* hafnium dioxide [Pca2_1, #29], (100)-oriented surface, 7.9 Å film: LDA calculated smallest direct gap 3.883 eV; vs measured: bulk HfO2 (monoclinic, P21/c): smallest direct gap = 5.61 eV (powder, 300 K, diffuse reflectance)
* Ga3NAs2 [P3m1, #156], (11-20)-oriented surface, 3.7 Å film: LDA calculated smallest direct gap 2.128 eV